First-principles data

AgC2N3 (Cmcm, orthorhombic) / r²SCAN+D3(BJ) (remark: doubtful) / hole effective mass (harmonic mean over directions) 1.097 mₑ
Zr5Te4 (I4/m) / DFT (PBEsol) / atomic volume 24.2 Å³ per atom; vs measured: volume 24.74 Å³/atom (293 K, diffraction)
Sc2Sb2Se3Te3 (Pm, monoclinic) / HSE06 hybrid DFT (remark: doubtful: it includes the strain energy of another functional's geometry) / heat of formation -0.46 eV per atom
CrRbS2O8 (P-3, trigonal), +3.6% shear deformation between [0001] and [1-100] / HSE06 hybrid DFT / largest local spin magnetic moment μ_spin 2.849 Bohr magnetons / elastic strain energy 1.152 meV/atom / shear stress τ 0.700 GPa
cesium rubidium oxide (Cs3RbO8) (C2, monoclinic) / AM05 / density of electronic states g(E) within roughly 0.4 eV on either side of the Fermi level 1.298 states/eV per atom
Zn5CdS5Se (P3m1, trigonal) / Stillinger-Weber (force field) / lowest ω_opt(Γ) (< 0 if imaginary) 42.22 cm^-1
monteponite (CdO), (001) plane strained biaxially by -1% / vdW-DF3-opt2 / density of electronic states g(E) within roughly 0.2 eV on either side of the Fermi level 0.198 states/eV per atom / ⟨vF⟩ 2.261 10⁵ m/s / elastic strain energy 1.783 meV/atom / half-trace of the in-plane stress tensor (compression negative) -2.142 GPa
niobium cobalt platinum silicide (Nb4CoPt3Si4) (Pm, monoclinic), at the lattice parameters of Nb4CoPt3Ge4 / r2SCAN meta-GGA / average nearest-neighbor distance 2.506 Å / average distance from the Si site to its 9 nearest neighbors 2.622 Å
Fe6GaGe (P-6m2) / DFT (PBEsol) / heat of formation -0.14 eV per atom
calcium manganese chromium fluoride (Ca2MnCrF10) (P-1, triclinic), at 6 GPa / HSE03 / largest local spin magnetic moment μ_spin 3.739 Bohr magnetons
Cs2NaTiCl6 (Fm-3m) / r2SCAN meta-GGA / magnetization M 0.10 μ_B/atom
BiLa4As2Te (P2/m, monoclinic) / PET-MAD-S 1.6 (machine-learned potential) / heat of formation -1.74 eV per atom
Sr2AuAl intermetallic (R3m, rhombohedral), at the lattice parameters of Sr2RhAl / DFT-LDA / density of electronic states g(E) within roughly 0.2 eV on either side of the Fermi level 1.087 states/eV per atom / ⟨vF⟩ 2.829 10⁵ m/s
Al2Ga4As3Sb3 (P3m1, trigonal), +3% (0001) biaxial strain, out-of-plane dimension fixed / r2SCAN meta-GGA / elastic strain energy 20.15 meV/atom / half-trace of the in-plane stress tensor (compression negative) 3.957 GPa
Pb3MgSe2Te2 (Cmmm, orthorhombic) / r2SCAN meta-GGA / strong-absorption onset (α = 10 μm⁻¹) 1.851 eV / reflectance R at λ = 589 nm 49.61 % / index of refraction at 589 nm 5.508 / optical extinction coefficient at a wavelength of 589 nm 1.169 / index of refraction at 193 nm 1.360 / optical extinction coefficient at a wavelength of 193 nm 1.449
magnesium mercury zinc telluride (MgHg2ZnTe4) (Pmm2, orthorhombic) / PET-OMAD-S (machine-learned potential) / heat of formation -0.36 eV per atom
RbAsH4 (C2, monoclinic) / r2SCAN meta-GGA / atomic volume 17.7 Å³ per atom
Hg3Sn3Se2Te4 (Cm, monoclinic) / rev-vdW-DF2 / atomic volume 28.5 Å³ per atom
Fe-langasite Sr3Fe3Si2NbO14, magnetic moments in a 120° arrangement / PBEsol+U / energy relative to the FM-initialized state -37.57 meV per Fe atom
Ta5Fe (P4/mmm) / PBEsol+SOC / density of electronic states g(E) within roughly 0.2 eV on either side of the Fermi level 0.878 states/eV per atom / largest local spin magnetic moment μ_spin 0.919 Bohr magnetons / largest orbital moment magnitude on any atom 0.048 Bohr magnetons
MnNi5 intermetallic (Cmmm, orthorhombic) / MEAM (force field) (remark: without LO-TO splitting) / highest phonon wavenumber at q = 0 (without LO–TO splitting) 317 cm^-1
C16H15 (P-1), at 1.5 GPa / DD-RSH-CAM / theoretical minimum vertical band gap 2.352 eV
yttrium tungsten oxide (Y6WO12) (R-3, rhombohedral) / HSE06 hybrid DFT / theoretical minimum vertical band gap 4.558 eV
vanadium molybdenum telluride (V2MoTe6) (C2/m, monoclinic) / SevenNet-0 (machine-learned potential) (remark: doubtful: it includes the strain energy of another functional's geometry) / heat of formation -0.36 eV per atom